{"compound": "TlScO2", "space_group": "Pmmn, orthorhombic", "method": "DFT-r2SCAN", "formation enthalpy [eV per atom]": -2.6}
{"compound": "Tl2TeO3", "space_group": "P3", "method": "DFT-HSE06", "atomic volume [Å^3/atom]": 25, "observed": "Tl2TeO3 (Pban): volume = 20.17 Å³/atom (298 K, diffraction)"}
{"compound": "cubic caesium hexafluoroaluminate", "method": "DFT-r2SCAN", "formation enthalpy [eV per atom]": -3.4}
{"compound": "Zr2InN", "space_group": "P63/mmc, hexagonal", "method": "DFT-PBEsol", "bulk resistivity at room temperature [μΩ-cm]": 29}
{"compound": "Ca2HfP2Br2", "space_group": "R-3m, rhombohedral", "method": "r2SCAN+rVV10", "lightest principal electron mass [m0]": 0.30, "m*e along the heaviest axis [m0]": 12.49, "electron effective mass for density of states calculations [m0]": 2.25, "energy of the next band above the CBM at the same k-point, relative to the CBM [eV]": 2.44, "minimum interband spacing to the next-higher band over near-edge electron states [eV]": 2.37, "absolute CBM offset between spin channels [eV]": 0.00}
{"compound": "Rb3ReNCl5", "space_group": "P1", "method": "rev-vdW-DF2", "atomic volume [Å^3/atom]": 28}
{"compound": "scheelite-type lead molybdenum oxide", "method": "the Bethe-Salpeter equation (on r2SCAN's bands)", "lowest singlet exciton binding energy from the Bethe–Salpeter equation [eV]": 0.523, "splitting between the lowest singlet and the lowest bright exciton [meV]": 0.000, "total oscillator strength per unit volume of the lowest-energy bright exciton [per nm³]": 4.00, "oscillator strength f of the lowest-energy bright exciton, maximized over light polarization [per nm³]": 6.0, "ΔEST [meV]": 134.9}
{"compound": "BaAuPb3", "space_group": "Cmmm", "method": "DFT-r2SCAN", "net magnetic moment μ [μ_B/atom]": 0.0}
{"compound": "Au2InGa2", "space_group": "P63/mmc, hexagonal", "method": "DFT-r2SCAN", "net magnetic moment μ [μ_B/atom]": 0.0}
{"compound": "silver monoiodide", "space_group": "Cmcm, orthorhombic", "method": "r2SCAN+rVV10", "electron effective mass [m0]": 0.47, "observed": "AgI (phase not stated): electron mass = 0.53 m_e (weighted average over directions)"}
{"compound": "RbPd2Sb2", "space_group": "C2/m", "method": "DFT-r2SCAN", "formation enthalpy [eV per atom]": -0.5}
{"compound": "RbReO2Cl4", "space_group": "Cm, monoclinic", "system": "without spin polarization", "method": "r2SCAN+rVV10", "atomic volume [Å^3/atom]": 24}